Fr2GeO3 (Cmce), (010) surface by PBEsol -> surface energy 0.11 J/m2
Cs3MnBr5 (I4/mcm) by HSE06 with independent particles -> Abbe number on HSE06's bands 35.9, electronic permittivity by independent particles on HSE06's bands 2.91, absorption coefficient at 193 nm on HSE06's bands 25.85 per μm
Mn2V3F10 (C2/m) by r2SCAN+U -> largest atomic moment 4.25 μB, magnetisation 0.06 T, lead of parallel spins over the best other order -3.7 meV per magnetic atom
Ni7GeO12 (R3), start: r²SCAN by G0W0 from r2SCAN -> band gap by G0W0 from r2SCAN 1.45 eV, splitting of the conduction edge between the spins by G0W0 from r2SCAN 0.00 eV, splitting of the valence edge between the spins by G0W0 from r2SCAN 0.09 eV
NbTe3I (C2/c) by r2SCAN+rVV10 -> magnetic moment 0.00 μB/atom
CaLa(O2)2F (Cm) by r2SCAN -> formation energy -2.67 eV/atom
LiZr2RhIrCuSn2 (P3m1) by Boltzmann equation in r2SCAN+rVV10 (remark: without scattering by electrons; metallic, and in good metals electrons carry most of the heat; the lattice part leaves out scattering by electrons, so may be too high) -> ratio of the best direction's lattice thermal conductivity to the worst's at 300 K by the Boltzmann equation in r2SCAN 1.14, lattice thermal conductivity in its worst direction at 300 K by the Boltzmann equation in r2SCAN 1.81 W/(m K), mean lattice thermal conductivity at 300 K by the Boltzmann equation in r2SCAN 1.98 W/(m K)
NaLuF4 (P4/nbm) by r2SCAN -> static dielectric constant 8.7
Li2CaO (P4/nmm) by PBEsol -> resistivity at 300 K 27.4 μΩ cm
PtSiP (P2_1/c), (100) facet by r2SCAN -> surface energy 1.12 J/m2
MgHf3S6 (R-3) by r2SCAN+rVV10 -> plasma frequency along a 4.50 eV, plasma frequency along b 4.50 eV, plasma frequency along c 0.84 eV, highest plasma frequency of any direction 4.50 eV
Na2Hf3S6 (C2/m) by r2SCAN -> volume 21.1 Å³/atom
LiI (lithium iodide) (P4/nmm) by r2SCAN+D4 (remark: without LO-TO splitting) -> highest zone-center phonon 293 cm-1 [lab value: LiI (Fm-3m): highest zone-centre phonon = 144 cm⁻¹ (film, far-infrared transmission)]
NiCu3Zn2 (P4/mmm) by r2SCAN -> formation energy -0.12 eV/atom
HfSnO4 (Pmn21) by r2SCAN -> electronic permittivity by r2SCAN 4.21
epsilon1-tricopper germanide (Pmmn) by r2SCAN -> magnetic moment 0.00 μB/atom
BaTe3O8 (P42/m), gap: G0W0 by G0W0 from r2SCAN -> theoretical least direct gap by G0W0, before the exciton 4.48 eV
Pb2Sb2O7 (lead pyroantimonate) (I4_1md) by r2SCAN -> volume 13.8 Å³/atom [lab value: Pb2Sb2O7 (Fd-3m): volume = 12.78 Å³/atom (diffraction)]
Zn2W3O8 (P63mc) by r2SCAN+U -> shear modulus 76 GPa, Young's modulus 203 GPa
NaVO3 (sodium vanadium trioxide) (Cc) by r2SCAN+rVV10 -> formation energy -2.48 eV/atom [lab value: NaVO3 (C2/c): formation enthalpy = -1147.7 kJ/mol (298 K)]
CuPd2O3 (Cccm) by HSE06 -> theoretical least direct gap 2.29 eV, theoretical band gap with spin-orbit coupling 2.22 eV
HfTi3NbN5 (R3m) by r2SCAN -> magnetic moment 0.00 μB/atom
Sr3Ge2N2 (P2_1/m), (100) facet by r2SCAN+rVV10 -> surface energy 0.99 J/m2
Ru2Ir (P6_3/mmc), wavelength: 633, thickness: 10 by PBEsol -> mean absorption of a small sphere in water from 400 to 700 nm 6.2 μm² per μm³, mean absorption of a small sphere in water from 700 to 1350 nm 1.8 μm² per μm³, mean ε2 of the transitions between bands from 800 to 2500 nm 84.5